crystal, symmetry, case, theory, result, measured
InBBi2, R3m, -, LDA, electronic density of states near the Fermi level (within about 0.2 eV) 0.485 states/eV per atom; average v_F 6.939 10⁵ m/s, -
WGeO4, Pnna, "(010) biaxial strain, ε = +0.5%", HSE06@PBE, calculated lowest direct band-gap energy E_dir 2.446 eV, -
CdI2-type stannic selenide, -, shear strain of +3.6% between the [1-100] and [0001] directions, HSE06@PBE, calculated bandgap 1.2 eV, "unstrained SnSe2 (CdI2 type (C6), P-3m1): band gap 1.0 eV (indirect)"
ordered LiTa0.5Nb0.5O3, C2/m, -, MACE-MPA-0+D3(BJ) (machine-learned potential), highest zone-center phonon frequency of the computed cell 755.0 cm⁻¹; relative energy vs. C2 ordering -0.172 meV per atom, -
ordered In0.5Ga0.5Se, -, "2D sheet, under an in-plane biaxial strain of +1.5%", LAK, calculated lowest direct band-gap energy E_dir 1.666 eV, -
ordered K0.5Na0.5TaS3, P4/mmm, pressure: 2 GPa, LDA, calculated bandgap 0.0 eV, -
HfTe2, P63/mmc, -, LDA, lowest optical-branch frequency at the BZ center (negative for an imaginary mode) 17.06 cm⁻¹, -
wurtzite carborundum, -, -, PET-MAD-S 1.6 (machine-learned potential), lowest optical-branch frequency at the BZ center (negative for an imaginary mode) 261.6 cm⁻¹, -
In2GaAlSb4, Fmm2, -1.5% biaxial strain in the (001) plane, MACE-MPA-0+D3(BJ) (machine-learned potential), average volume per atom 31 Å³/atom, -
alpha-molybdenum(IV) telluride, -, -, vdW-DF-cx, calculated bandgap 0.7 eV, "band gap 1.0 eV (2H, indirect, bulk)"
GaTlSeTe, Fmmm, -, GGA-PBEsol, lattice constant a 6.605 Å; unit-cell parameter b 11.40 Å; lattice parameter c 11.73 Å; theoretical density 7.224 g cm⁻³; mean distance to the closest neighbouring atom 2.711 Å, -
rhombohedral barium metatitanate, -, "(0001) biaxial strain, ε = +3%", WC, average volume per atom 13 Å³/atom, unstrained BaTiO3 (R3m): volume 12.83 Å³/atom (diffraction)
Ba2TiSnO6, P4/mmm, -, HSE, calculated bandgap 3.9 eV, -
MnCrB8, P2/m, -, WC, total magnetic moment per atom 0.1 μ_B/atom, -
BiSn2Ni3Cu, Cm, -, GGA-PBE, ΔE_f 0.1 eV atom⁻¹, -
In6PAs5, Pm, -, GFN1-xTB (tight binding), average volume per atom 28 Å³/atom, -
Mo2VHf, P2/m, -, r²SCAN, electronic density of states near the Fermi level (within about 0.2 eV) 1.050 states/eV per atom; average v_F 4.045 10⁵ m/s; Hill-averaged shear modulus G_H 56.94 GPa; polycrystalline Young's modulus (Hill) 155.5 GPa; Voigt-Reuss-Hill Poisson ratio ν_VRH 0.365; polycrystalline longitudinal sound velocity 4.994 km/s, -
zinc-blende CdS, F-43m, -, GW (G0W0 from LDA), calculated bandgap 2.0 eV, band gap 2.4 eV (sphalerite)
ordered Si2.5Ge0.5N4, Pm, "ε_biax = -2.4% in the (100) plane, all other strains zero", AM05, conduction-band effective mass 0.77 m_e, -
AlRu5Ta2Ti2, Amm2, +2% [001] uniaxial strain, r²SCAN, average volume per atom 15 Å³/atom, -
BiAs3Se2Te4, R3m, -, PBE+D3(BJ), theoretical density 6.849 g cm⁻³; mean distance to the closest neighbouring atom 2.855 Å; lattice constant a 4.049 Å; lattice parameter c 56.47 Å; average of the 6 shortest interatomic distances from the As site 2.859 Å, -
Sb2Te3 (diantimony tritelluride), -, 2D sheet, PW91, CBM depth below vacuum 4.3 eV, -
chalcopyrite ZnGeP2, I-42d, -, HSE06@PBE, calculated bandgap 1.9 eV, "band gap 2.2 eV (chalcopyrite, 0 K, direct)"
Al2Ga4PAs5, Cm, "(100) biaxial strain, ε = -1.5%", GFN1-xTB (tight binding), average volume per atom 23 Å³/atom, -